Simulation summary

Compound	Symmetry	Case	Functional	Remark	Mean atomic volume [Å³/atom]	experimental value
AlB2-type yttrium diboride	-	-	r2SCAN	-	12.1	volume = 12.12 Å³/atom (diffraction)
SrLaAuGa	F-43m	-	PET-OMat-S (machine-learned potential)	-	27.9	-
beta-lithium aluminum oxide	-	-	HSE06	-	10.1	LiAlO2 (P41212): volume = 10.43 Å³/atom (345 K, diffraction)
BaYF5	P4/mmm	-1.5% biaxial strain in the (001) plane	PBEsol	-	13.6	-
ordered Ba0.25Sr0.75ZnIn	#6	-	BEEF-vdW	-	29.0	-
MgGeP2 (magnesium germanium phosphide)	#122	-	r2SCAN	-	22.0	-
wurtzite AlN	P63mc	-1.6% biaxial strain in the (11-20) plane	PET-OMAD-S (machine-learned potential)	-	10.2	unstrained AlN (P63mc): volume = 10.43 Å³/atom (diffraction)
SnZr2S2Se4	#5	-	rVV10	-	25.7	-
ordered Zr0.75Ti0.25TaSi	#107	-	r2SCAN	-	17.8	-
SbInSe3	#11	-	LDA	-	26.0	-
ordered CdS0.5Se0.5	#141	+1.5% (001) biaxial strain	CHGNet 0.3.0 (machine-learned potential)	-	22.7	-
MgVGe	P4/nmm	at 6 GPa	HSE06	-	15.6	-
La2ZnAl3	R-3m	-	LDA	-	20.8	-
VCrTi2Ta2C6	C2	-	r2SCAN	doubtful	10.2	-
Na5PS	#123	-	PBEsol	-	21.8	-
AlCdInO4	#160	-	r2SCAN	-	12.3	-